DFT results

Ca2Ge2PAs3 (C2) by B3PW91 → volume 25.4 A^3/atom
chalcopyrite ZnSnAs<sub>2</sub>, +0.5% biaxial strain in the (001) plane by PBEsol → volume 25.1 A^3/atom; vs observed: unstrained ZnSnAs2 (I-42d): volume = 25.04 Å³/atom (diffraction)
BaPbTe<sub>2</sub> (R3m, no. 160) by PET-MAD-S 1.6 (machine-learned potential) → volume 39.1 A^3/atom
MgGa<sub>2</sub>SiO<sub>6</sub> (I4/m, no. 87) by r2SCAN → volume 9.5 A^3/atom
MoCo (P4/mmm, no. 123), -2% biaxial strain in the (001) plane by PET-OMat-S (machine-learned potential) → volume 12.6 A^3/atom
GeSn<sub>5</sub>C<sub>2</sub> (P3m1, no. 156) by HSE06 → volume 22.7 A^3/atom
Ca<sub>2</sub>RhCuGa (Imm2, no. 44), at 1 GPa by r2SCAN → volume 20.2 A^3/atom
Ag<sub>2</sub>Al (Cm, no. 8) by r2SCAN+D4 → volume 16.4 A^3/atom